triclinic Ge₃Si₄ (P1), Ge_Si⁰ defect (site 4 of 8), 28-atom cell, Si-rich by vdW-DF-C09 (remark: doubtful: it includes the strain energy of another functional's geometry) => defect formation enthalpy ΔH_f 0.01 eV
hexagonal NbB₂ by r²SCAN => ΔH_f -0.76 eV per atom; vs experiment: formation enthalpy = -181 kJ/mol (298 K, direct synthesis calorimetry)
hcp Hf (P63/mmc) by r²SCAN => D(E) averaged from about 0.2 eV below to about 0.2 eV above E_F 0.664 states/eV per atom, average Fermi velocity 4.612 10⁵ m/s
orthorhombic ordered Ge₀.₅Si₀.₅O₂ (Cmmm) by TPSS (remark: doubtful: it includes the strain energy of another functional's geometry) => ΔH_f -2.19 eV per atom
orthorhombic MoW₂Si₆ (Fmmm), Vac_Si⁰ defect (next to 1 Mo, 5 Si and 4 W), 27-atom cell by GGA-PBE => D(E) averaged from about 0.4 eV below to about 0.4 eV above E_F 0.342 states/eV per atom
tetragonal ZrSi₄GeN₈ (I-4), Ge_Si⁰ defect, 28-atom cell by HSE06@PBE => calculated widest DOS gap near the Fermi level E_F 3.783 eV, calculated energy gap between occupied and unoccupied states 3.783 eV
rhombohedral HfZnO₃ (R3c) by SevenNet-l3i5 (machine-learned potential) => VRH shear modulus G 72.47 GPa, VRH Young's modulus 186.6 GPa, elastic tensor component C11 267.4 GPa, elastic tensor component C12 111.5 GPa, elastic tensor component C13 92.69 GPa, elastic tensor component C33 205.0 GPa
TaN, (10-10) thin film, about 8 Å thick, with V for the outermost Ta by GGA-PBE => D(E) averaged from about 0.2 eV below to about 0.2 eV above E_F 0.449 states/eV per atom, spin polarization around the Fermi energy 19.02 %, highest spin moment of any atom 1.247 μB